First-principles data

- niobium phosphide in I4_1md, (110)-plane biaxial strain: -1.5%: SevenNet-0 (machine-learned potential) volume per atom 15.9 Å³ per atom
- AsBa2O6Ta in Fm-3m: DFT-LDA ΔEf -2.82 eV/atom
- ordered Nb0.5Ta0.5TiSi2 in Pmmm, pressure: 16 GPa: DFT (PBE) volume per atom 14.0 Å³ per atom
- strontium selenite in P2_1/m: DFT (PBEsol) volume per atom 15.0 Å³ per atom; vs observed: volume = 15.29 Å³/atom (295 K, diffraction)
- NbVZn6 in P4/mmm, (001)-plane biaxial strain: +1.5%: DFT (PBE) lattice strain perpendicular to the (001) planes -1.442 %
- lead(II) oxide, two-dimensional structure: WC EA 2.01 eV
- AuO2Pb in P6_3/mmc, +1.6% strain along [0001], no Poisson relaxation: DFT (PBE) mean nearest-neighbor separation 2.119 angstrom, minimum first-shell distance around O 2.006 angstrom, distance from O to its farthest first-shell neighbor 2.006 angstrom
- MgZn4S4Se in R3m, +1.5% uniaxial strain along [1-100]: DFT (PBEsol) electron effective mass m* 0.16 m_e
- Nb2O8TaW in P-1, -1% uniaxial deformation along [010]: PET-OMat-S (machine-learned potential) volume per atom 12.3 Å³ per atom
- ordered Sn0.5Ge0.5S in Pmc2_1, keeping the SnGeSe2 lattice: HSE06 hybrid DFT theoretical bandgap energy 2.06 eV
- Co4Sb2Y in P4_2/mnm: DFT (PBE) largest local magnetic moment (spin contribution) 1.040 Bohr magnetons
- ScGaAl2O6 in R3: HSE06 hybrid DFT theoretical minimum vertical band gap 6.503 eV
- Al2NiRu in P4/mmm, (001)-plane biaxial strain: +3%, cell clamped out of plane: PET-OMat-S (machine-learned potential) wavenumber of the lowest-lying optical phonon at the Brillouin zone centre (negative if imaginary) 137.5 1/cm
- rutile-type calcium chloride: r2SCAN meta-GGA direction-averaged hole mass mh (harmonic mean) 2.137 m_e, melting point 989.2 K; vs observed: melting point = 1045 K (quoted from Patnaik)
- cubic perovskite yttrium orthoaluminate in Pm-3m: HSE06@PBE theoretical minimum vertical band gap 5.377 eV
- Pt4Ni2CuAgAl8 in Imm2: DFT (PBE) density of states within about 0.4 eV of the Fermi energy 0.294 states/eV per atom